Computed values

r²SCAN run on PdAuCu2Sn2 (Imma) finished: volume = 17.5 Å³ per atom
MACE-MPA-0 (machine-learned potential) run on TiTa2Fe3 (P4/mmm), Cu_Fe center (14-fold site), sublattice concentration 1/12 finished: substitution energy = 0.86 eV
optB88-vdW run on Co3Sn2Se2 (R-3m), I substituting for Se, 1 in 8 (remark: doubtful: the smearing may have much effect on the result) finished: net spin moment of the cell = 4.052 μB, largest spin moment on one atom = 0.398 μB
HSE run on ZnHg3Se4 (Cm) finished: formation energy = -0.44 eV per atom
r2SCAN+SOC run on Mg5ZnGa4 (P4/mmm), (110) facet, 7.0 Å thin film (remark: doubtful: it includes the strain energy of another functional's geometry) finished: surface energy = 0.68 J/m²
GGA-PBEsol run on NbPdSi (Pnma), (010) facet, 7.5 Å thin film finished: surface energy = 2.60 J/m²
HSE run on Cu2SiS3 (Fdd2), (010) facet, 5.5 Å thin film finished: computed band gap = 1.19 eV; vs lab value: bulk Cu2SiS3 (Cc): band gap 2.56 eV (powder)
HSE run on CsLaTe2 (R-3m), (11-20) facet, 4.7 Å thin film finished: electron affinity = 2.25 eV